DFT results

crystal	space group	system	experimental value	theory	remark	result
cubic BaSnO3	Pm-3m	+1% uniaxial strain along [001]	unstrained BaSnO3 (cubic perovskite, Pm-3m): band gap 3.17 eV (single crystal, 5 K, optical absorption)	HSE06@PBE	-	calculated band gap 2.43 eV
InGaS2	P-6m2	-	-	PBEsol+D3	-	volume 23.0 Å³/atom
HfAg5Sn2	Pmm2	-	-	r²SCAN	-	density of states within about 0.2 eV of the Fermi level 0.378 states/eV per atom
BaSrZr2O6	R3m	-	-	HSEsol	-	calculated band gap 4.69 eV
SiCO4	C2221	-	-	LDA	-	mean electron mass 0.57 m_e
GeSiN2O	Cm	-	-	PBE	-	volume 13.2 Å³/atom
Pb2Sn2SeTe3	Pmmm	-	-	HSE03	-	calculated band gap 0.00 eV
Ce2HfO6	P-3m1	-	-	PBEsol	-	energy of formation -3.54 eV/atom
Al3PAs2	Imm2	under uniaxial strain of +1% in the [010] direction	-	PBE0@PBE	-	calculated smallest direct gap 2.953 eV
HfTi2VS8	P2/m	-	-	r²SCAN	-	density of states within about 0.4 eV of the Fermi level 0.252 states/eV per atom; spin polarisation near the Fermi level 78.56 %; largest spin moment on one atom 1.402 μB
YScGaN3	Pm	lattice parameters set to YScAlN3 values	-	r²SCAN	-	mean electron mass 0.39 m_e
GaB3N2P2	Cm	+2% isotropic strain within the (001) plane	-	PBE+D3(BJ)	-	volume 11.3 Å³/atom
Ga8P7As	Cm	-	-	r²SCAN	-	energy of formation -0.51 eV/atom
PbSrTi2O6	P4mm	-	-	PBE	doubtful: it includes the strain energy of another functional's geometry	energy of formation -2.68 eV/atom
antimony sesquioxide	Fdd2	-	Sb2O3 (senarmontite, Fd-3m): band gap 4.2 eV	HSE03	-	calculated band gap 4.24 eV
CTe3S	Cm	-	-	LDA	doubtful: it includes the strain energy of another functional's geometry	energy of formation 0.69 eV/atom